Within PBE+D3(BJ), CdCl2-type CdBr2 (+4.5% uniaxial strain along [11-20], other dimensions held) is found to have a theoretical band gap of 2.59 eV. In the lab, unstrained CdBr2 (R-3m) shows a band gap of 4.5 eV.
Within PBEsol, AlB2-type VB2 (space group P6/mmm, hexagonal) is found to have a basal-plane ρe-ph at 300 K of 8.430 micro-ohm cm, a phonon-limited resistivity along the c axis at 300 K of 6.330 micro-ohm cm, a λe-ph of 0.307 and a mean free path of electrons at 300 K of 9.885 nm. When it is measured, the resistivity is 23 μΩ cm (AlB2 type) and the resistivity is 13 μΩ cm (295 K, handbook value).
Within PBEsol, Na4Cl3F (space group Pm-3m, cubic) is found to have a Debye temperature ΘD from the average sound velocity of 333.6 K.
Within LDA, YGaN2 (space group I-42d) (remark: without LO-TO splitting) is found to have a highest optical phonon frequency at Γ of 676 cm^-1.
Within PET-OMAD-S (machine-learned potential), rock-salt ZrN (space group Fm-3m) is found to have a mean atomic volume of 11.8 Å³ per atom. In experiments on it, the volume is 11.99 Å³/atom (diffraction).
Within GW (G0W0@PBE), ordered Ga0.75Al0.25N (space group P3m1, trigonal) is found to have a theoretical band gap of 3.61 eV. When Ga0.75Al0.25N (alloy, P63mc) is measured, the band gap is 3.95 eV (film, 106 nm, 300 K, spectroscopic ellipsometry).
Within LDA, L12 Zr3Al (at 2 GPa) is found to have a N(E) within ~0.2 eV of EF of 0.679 states/eV per atom and an average Fermi velocity of 3.703 10⁵ m/s.
Within PBEsol, Ti4C3N (space group Pm-3m) is found to have a N(E) within ~0.4 eV of EF of 0.228 states/eV per atom, a Hill shear modulus of 207.1 GPa, a Young's modulus (Voigt–Reuss–Hill average) of 496.9 GPa, a Γ-point frequency of the computational cell's topmost phonon branch of 604.9 cm^-1, an alloy formation enthalpy from the Fm-3m parent compounds TiC and TiN of -33.53 meV/atom and a VRH Poisson's ratio of 0.200.
cubic BN (at 8 GPa) was studied in r²SCAN, where its theoretical min. direct gap equals 9.630 eV. Experimentally, BN (hexagonal (layered), P63/mmc) has a smallest direct gap of 6.42 eV (film, 300 K, photocurrent excitation spectroscopy).
Cu3Au-type PtCu3 (+0.75% biaxial strain in the (111) plane) was studied in PBEsol, where its N(E) within ~0.2 eV of EF equals 0.471 states/eV per atom, its average Fermi velocity equals 5.139 10⁵ m/s, its Drude plasma energy ħω_p averaged over directions equals 6.589 eV, its in-plane Drude plasma frequency equals 6.507 eV, its c-axis Drude plasma frequency equals 6.750 eV and its ρ × λ (directional average) equals 8.814 10⁻¹⁶ Ω m².
zincblende BP (space group F-43m, cubic) was studied in PBEsol, where its Hill shear modulus equals 163.6 GPa, its Young's modulus (Voigt–Reuss–Hill average) equals 371.1 GPa, its c11 equals 346.0 GPa, its c12 equals 80.73 GPa and its c44 equals 188.2 GPa. In the lab, it shows a shear modulus of 157 GPa (polycrystal, derived from nanoindentation modulus and X-ray bulk modulus), a Young's modulus of 362 GPa (polycrystal, nanoindentation), a C11 of 315 GPa (zincblende), a C12 of 83 GPa (single crystal, picosecond interferometry at room temperature) and a C44 of 160 GPa (293 K).
RuIr (space group P4/mmm) was studied in r²SCAN, where its formation energy per atom equals -0.03 eV atom⁻¹.